First-principles data

At the an estimate of Ce³⁺'s light (PBEsol ΔSCF and a learned potential's force constants, scaled to measurement) level, LaBiO2Cl2 (Pmma) shows an estimated Eem (Ce³⁺, 5d→4f) of 3.22 eV.